formula & symmetry & case & method & remark & result & lab value \\
\hline
TaSi$_{3}$C$_{2}$Ge$_{2}$ & Pm, no. 6 & - & DFT-PBE & - & crystallographic density D$_{x}$ 6.163 g/cm3; avg. NN distance r$_{NN}$ 2.055 Å; a-axis length 5.126 Å; b lattice parameter 2.994 Å; lattice parameter c 7.627 Å; β (conventional cell) 90.52 deg & - \\
lanthanum scandium aluminum oxide La$_{2}$ScAlO$_{6}$ & R$\bar{3}$, no. 148 & -1.6% (0001) biaxial strain & SCAN & - & CBM effective mass 1.27 m0 & - \\
In$_{3}$N$_{2}$Sb & I$\bar{4}$m2, no. 119 & - & DFT-PBEsol & - & crystallographic density D$_{x}$ 6.602 g/cm3; avg. NN distance r$_{NN}$ 2.301 Å; a-axis length 3.739 Å; lattice parameter c 17.78 Å; average distance from the N site to its 4 nearest neighbors 2.199 Å & - \\
ordered ZnSe$_{0.5}$Te$_{0.5}$ & P$\bar{4}$m2, no. 115 & - & rev-vdW-DF2 & without LO-TO splitting & highest phonon wavenumber at q = 0 (without LO–TO splitting) 196 cm-1 & - \\
Nb2Ru3 & R-3m & - & PET-OMat-S (machine-learned potential) & - & enthalpy of formation 0.1 eV per atom & - \\
Hg$_{3}$S$_{2}$Se & Imm2, no. 44 & lattice fixed to that of Cd$_{3}$S$_{2}$Se & DFT-PBEsol & - & bulk modulus B 65 GPa & - \\
HfF2Br2 & Cmmm & - & GLLB-SC & doubtful & CBM effective mass 1.46 m0 & - \\
Be$_{3}$CS & P3m1, no. 156 & -3.6% (0001) biaxial strain & PBE+D3(BJ) & - & volume per atom 9 Å³/atom & - \\
strontium ruthenium niobium oxide Sr$_{2}$RuNbO$_{6}$ & C2/m, no. 12 & - & DFT (r2SCAN) & doubtful: it includes the strain energy of another functional's geometry & enthalpy of formation -2.7 eV per atom & - \\
HfSi$_{2}$N$_{4}$ & P2$_{1}$/m, no. 11 & - & DFT (r2SCAN) & - & average distance from the Hf site to its 4 nearest neighbors 2.032 Å & - \\
TiSeTe & P$\bar{6}$m2, no. 187 & - & rev-vdW-DF2 & - & crystallographic density D$_{x}$ 5.776 g/cm3; avg. NN distance r$_{NN}$ 2.685 Å; a-axis length 3.581 Å; lattice parameter c 13.17 Å; average distance from the Ti site to its 6 nearest neighbors 2.685 Å & TiSeTe (CdI2 type, P-3m1): density = 5.79 g/cm³ (X-ray diffraction) \\
Hg$_{2}$ZnS$_{2}$Se & P3m1, no. 156 & - & Stillinger-Weber (force field) & without LO-TO splitting & highest phonon wavenumber at q = 0 (without LO–TO splitting) 420 cm-1 & - \\
actinium chloride AcCl$_{3}$ & P6$_{3}$/m, no. 176 & lattice fixed to that of AcBr$_{3}$ & r²SCAN+D4 & without LO-TO splitting & highest phonon wavenumber at q = 0 (without LO–TO splitting) 216 cm-1 & - \\
Pt$_{2}$Ru$_{2}$GeSi$_{3}$ & Pm, monoclinic & - & MACE-MPA-0 (machine-learned potential) & - & Voigt–Reuss–Hill shear modulus 69.56 GPa; polycrystalline Young's modulus (Hill) 184.0 GPa & - \\
Ti2SiN & R-3m & +1.5% biaxial strain in the (11-20) plane & DFT (r2SCAN) & - & theoretical band-gap energy 0.0 eV & - \\
MoOS & F$\bar{4}$3m, no. 216 & - & PBE0@PBE & - & theoretical band-gap energy 2.7 eV & - \\
monoclinic LaTaO4 & P21/c & - & DFT (r2SCAN) & - & a-axis length 7.674 Å; b lattice parameter 5.577 Å; lattice parameter c 7.817 Å; crystallographic density D$_{x}$ 7.774 g/cm3; avg. NN distance r$_{NN}$ 2.033 Å; β (conventional cell) 101.3 deg & a = 7.701, b = 5.561 Å (monoclinic P21/c, ceramic, powder XRD, on the paper's own axes) \\
magnesium iron oxide MgFeO$_{2}$ & Pmmm, no. 47 & - & DFT (LDA) & - & maximum local spin moment 3.258 μB & - \\
GeBi$_{2}$Te$_{4}$ & - & two-dimensional crystal, in-plane strain: +4%, biaxial & DFT-PBEsol & - & avg. NN distance r$_{NN}$ 3.037 Å; vertical distance between the top and bottom atoms 10.69 Å; shortest Bi–X distance (X in the first shell) 3.060 Å; distance from bismuth to the furthest atom in its first coordination sphere 3.249 Å & - \\
MgCuO2 & P3m1 & - & SevenNet-0 (machine-learned potential) & - & enthalpy of formation -1.5 eV per atom & - \\
Cu$_{2}$In$_{3}$ intermetallic & C2/m, no. 12 & - & DFT (r2SCAN) & - & enthalpy of formation 0.1 eV per atom & - \\
Mg5Cd3S8 & P222 & - & PET-MAD-S 1.6 (machine-learned potential) & - & volume per atom 24 Å³/atom & - \\
half-Heusler ZrPtGe & F$\bar{4}$3m, no. 216 & lattice fixed to that of TiPtGe & DFT-PBE & - & avg. NN distance r$_{NN}$ 2.593 Å; average distance from the Zr site to its 4 nearest neighbors 2.593 Å & - \\
CaZn3O4 & R3m & -1.2% uniaxial strain along [11-20] & SevenNet-l3i5 (machine-learned potential) & - & volume per atom 14 Å³/atom & - \\
wurtzite CdS & P63mc & - & DFT (LDA) & - & volume per atom 24 Å³/atom & volume = 25.12 Å³/atom (diffraction) \\
cobalt palladium nickel silicide CoPdNiSi$_{6}$ & Imm2, no. 44 & - & MACE-MPA-0 (machine-learned potential) & - & volume per atom 14 Å³/atom & - \\
AgInB$_{2}$C$_{2}$ & P$\bar{3}$m1, no. 164 & - & PET-OMat-S (machine-learned potential) & without LO-TO splitting & highest phonon wavenumber at q = 0 (without LO–TO splitting) 981 cm-1 & - \\
Ruddlesden–Popper Ba$_{3}$Sn$_{2}$O$_{7}$ & - & - & DFT-PBEsol & - & crystallographic density D$_{x}$ 6.888 g/cm3; avg. NN distance r$_{NN}$ 2.226 Å; a-axis length 4.143 Å; lattice parameter c 21.39 Å; average distance from the Sn site to its 6 nearest neighbors 2.070 Å & a = 4.129, c = 21.46 Å (powder) \\
L12 TaRh$_{3}$ & Pm$\bar{3}$m, no. 221 & - & DFT (r2SCAN) & - & density of states N(E) averaged over approximately E$_{F}$ ± 0.2 eV 0.492 states/eV per atom; Fermi-surface average of v$_{F}$ 5.594 10⁵ m/s; Voigt–Reuss–Hill shear modulus 164.2 GPa; polycrystalline Young's modulus (Hill) 413.5 GPa; C$_{11}$ 446.1 GPa; C$_{12}$ 206.6 GPa & - \\
ordered Ba$_{0.5}$Sr$_{0.5}$TiO$_{3}$ & P4/mmm, no. 123 & - & DFT-PBE & - & theoretical lowest direct band-gap energy E$_{dir}$ 2.102 eV & Ba0.5Sr0.5TiO3 (alloy, Pm-3m): smallest direct gap = 3.96 eV (film, optical transmittance) \\
Y$_{2}$Al$_{3}$BN$_{6}$ & Cm, no. 8 & - & DFT-PBE & doubtful & m$_{h}$* (harmonic average over directions) 3.639 m0 & - \\
strontium titanium oxide SrTiO$_{3}$ & Amm2, no. 38 & uniaxial [100] strain of -0.8% & DFT (r2SCAN) & - & frequency of the lowest Γ-point optical mode (negative values denote imaginary frequencies) 103.8 cm-1; average high-frequency dielectric constant 5.458; static refractive index n(0) averaged over directions 2.336 & unstrained SrTiO3 (Pm-3m): electronic permittivity = 6.2 (from n squared), refractive index = 2.409 (single crystal, at 589 nm) \\